Computed values

crystal & space group & case & functional & remark & result & observed \\
\hline
calcite-type FeBO$_{3}$ & - & - & r²SCAN+D4 & in its own antiferromagnetic order & net spin moment 0.0 Bohr magnetons per atom & - \\
Fe$_{2}$As & P4/nmm & - & OFR2 & in its own antiferromagnetic order & net spin moment 0.0 Bohr magnetons per atom & - \\
lacunar spinel GaV4Se8 & F-43m & - & MS2 & - & volume 20 Å^3/atom & volume = 20.02 Å³/atom (diffraction) \\
CrF$_{2}$ & P2$_{1}$/c & - & DFT-HSE06 & - & site-resolved spin magnetic moment of Cr 3.13 μ_B & ordered moment = 3.96 μB (for Cr, 4.2 K) \\
CrSi & P213 & - & DFT-r2SCAN & - & site-resolved spin magnetic moment of Cr 2.05 μ_B & - \\
scheelite-type ZrGeO$_{4}$ & - & - & r²SCAN0 & - & volume 10 Å^3/atom & volume = 10.41 Å³/atom (diffraction) \\
CsLiSO$_{4}$ & Pnma & - & revPBE & - & a-axis length 9.256 Å; cell parameter along the b axis 5.617 Å; cell length c 9.849 Å & a = 8.82, b = 5.456, c = 9.456 Å (diffraction, on the paper's own axes) \\
Th3P4-type La$_{3}$Se$_{4}$ & - & - & HSE06+D3 & - & volume 25 Å^3/atom & volume = 26.45 Å³/atom (diffraction) \\
Pb5S2I6 & C2/m & - & r²SCANh & - & volume 37 Å^3/atom & volume = 35.26 Å³/atom (diffraction) \\
cubic FeV$_{2}$O$_{4}$ & - & - & RPBE & - & E$_{form}$ -1.8 eV/atom & - \\
fluorite-type PrH$_{2}$ & - & - & revPBE+D3 & - & a-axis length 5.493 Å & a = 5.518 Å (β (fluorite), 300 K) \\
Li$_{2}$GeO$_{3}$ & Cmc2$_{1}$ & - & vdW-DF2 & - & a-axis length 9.718 Å; cell parameter along the b axis 5.550 Å; cell length c 5.017 Å & a = 9.634, b = 5.481, c = 4.843 Å (diffraction, on the paper's own axes) \\
TlBiTe$_{2}$ & R-3m & - & DFT-HSE06 & - & calculated band gap 0.7 eV & - \\
CrCl$_{3}$ & C2/m & - & B3LYP & it relaxed far from the starting structure & calculated min. direct gap 4.21 eV & optical gap = 3.1 eV (monoclinic layered, optical transmission) \\
C15 YAl$_{2}$ & - & - & B3LYP & - & bulk modulus B$_{0}$ 79 GPa & bulk modulus = 80 GPa \\
β-brass (CuZn) & - & - & vdW-DF3-opt2 & - & longitudinal acoustic velocity (v$_{L}$) 4.44 km s⁻¹; transverse speed of sound 1.94 km s⁻¹; Debye temperature θ$_{D}$ 244 K & Debye temperature = 291 K (calorimetric, specific heat below 4.2 K) \\
chalcopyrite ZnSiAs$_{2}$ & - & structure relaxed at the r²SCAN level & G0W0 from r²SCAN & - & calculated band gap 1.9 eV & band gap = 1.74 eV (chalcopyrite, 300 K) \\
GdPt & Pnma & - & HSEsol & - & volume 22 Å^3/atom & volume = 22.25 Å³/atom (diffraction) \\
Ba & Im-3m & - & DFT-r2SCAN & - & cohesive energy per atom 2.04 eV/atom & cohesive energy = 1.86 eV per atom (sublimation energy) \\
Cu3PS4 & Pmn21 & - & DFT-r2SCAN & - & a-axis length 7.221 Å; cell parameter along the b axis 6.285 Å; cell length c 6.034 Å & a = 7.289, b = 6.334, c = 6.083 Å (single crystal, 296 K, single-crystal XRD, on the paper's own axes) \\
NbPt3 & P21/m & - & r²SCAN+D4 & - & a-axis length 4.886 Å; cell parameter along the b axis 5.555 Å; cell length c 9.321 Å; beta 100.69 deg & b = 5.537 Å (on the paper's own axes) \\
211 MAX phase V$_{2}$AlC & - & - & r²SCAN, at 300 K with vibrations & - & volume 12 Å^3/atom & - \\
Na2ZnSn2S6 & Fdd2 & - & DFT-r2SCAN & - & calculated min. direct gap 2.20 eV & band gap = 2.71 eV (orthorhombic) \\
BaFeF4 & Cmc21 & - & PBE+D3 & - & ε(0) 13 & - \\
Ba$_{3}$NiTa$_{2}$O$_{9}$ & P-3m1 & - & DFT-PBE & - & ε$_{∞}$ 5.36 & - \\
Ba$_{4}$Ru$_{3}$O$_{10}$ & Cmce & - & PBE+D3 & - & calculated band gap 0.1 eV & - \\
BaMnF$_{4}$ & Cmc2$_{1}$ & - & DFT (LDA) & - & elastic constant C$_{33}$ 66.1 GPa; elastic constant C$_{44}$ 21.7 GPa; elastic constant C$_{66}$ 25.0 GPa & - \\
ilmenite-type NiTiO$_{3}$ & - & - & PBE+D3 & D3 may have made this false; the highest of several in any direction & longitudinal optical phonon frequency at the Γ point 690 cm⁻¹ & - \\
wurtzite CuH & - & - & optB86b-vdW & - & E$_{form}$ 0.1 eV/atom & formation enthalpy = 5.1 kcal/mol (298 K) \\
ZnTe & F-43m & - & optB86b-vdW & - & elastic constant C$_{33}$ 65.6 GPa; elastic constant C$_{44}$ 30.0 GPa; elastic constant C$_{66}$ 30.0 GPa & C44 = 31.1 GPa (cubic, single crystal, 298 K) \\
Ta$_{4}$AlC$_{3}$ & P6$_{3}$/mmc & - & DFT (LDA) & - & a-axis length 3.093 Å; cell length c 23.885 Å & a = 3.1, c = 24.1 Å (α) \\
LiCrGe$_{2}$O$_{6}$ pyroxene & - & - & HSE06+D3 & - & a-axis length 9.466 Å; cell parameter along the b axis 8.659 Å; cell length c 5.296 Å; beta 102.98 deg & a = 9.792, b = 8.715, c = 5.335 Å (monoclinic pyroxene, low-temperature, 2 K, neutron powder diffraction, on the paper's own axes) \\